Computed values

Within PET-OMat-S (machine-learned potential), tetragonal Hf2NiAg3 (P4mm) is found to have an average volume per atom of 18 A^3/atom. Within HSEsol+SOC, Sc2AsSb (C2/m) is found to have an average volume per atom of 22 A^3/atom. Within SevenNet-0 (machine-learned potential), orthorhombic Hf4Cu4Sn2Si2AsP3 (Fmm2) is found to have an average volume per atom of 17 A^3/atom. In the lab, Zr2Co (I4/mcm) shows a volume of 18.62 Å³/atom (diffraction). Zr2Co (I4/mcm) was studied in PET-OMat-S (machine-learned potential), where its average volume per atom equals 19 A^3/atom. tetragonal Hf5In (P4/mmm) was studied in PET-OMat-S (machine-learned potential), where its average volume per atom equals 22 A^3/atom. Within hybrid DFT (HSE06), rhombohedral CsRhSeS (R3m) is found to have an average volume per atom of 24 A^3/atom. Within SevenNet-l3i5 (machine-learned potential), La2SeSO2 (Cmc21) is found to have an average volume per atom of 20 A^3/atom. MgNi4Ga3 (R-3m) was studied in DFT-PBEsol, where its average volume per atom equals 12 A^3/atom. GeSi7 (C2/m) was studied in AM05, where its average volume per atom equals 22 A^3/atom. Within r2SCAN+rVV10, hexagonal Sc2GeN (P63/mmc) is found to have an average volume per atom of 15 A^3/atom. tetragonal LaRhPdSi2 (I-4m2) was studied in DFT-PBEsol, where its average volume per atom equals 17 A^3/atom. Cd2Ge2PBiAs2 (C2) was studied in DFT-PBEsol, where its average volume per atom equals 26 A^3/atom. orthorhombic HgZn4S3Se2 (Imm2) was studied in PET-MAD-S 1.6+D3(BJ) (machine-learned potential), where its average volume per atom equals 22 A^3/atom. Within PET-OMat-S (machine-learned potential), cubic CoNi7 (Fm-3m) is found to have an average volume per atom of 11 A^3/atom. Within DFT (r2SCAN), orthorhombic MnFePtNi9 (Amm2) is found to have an average volume per atom of 11 A^3/atom. Within MACE-MPA-0 (machine-learned potential), tetragonal KNaSmNbO5 (P4/nmm) is found to have an average volume per atom of 16 A^3/atom.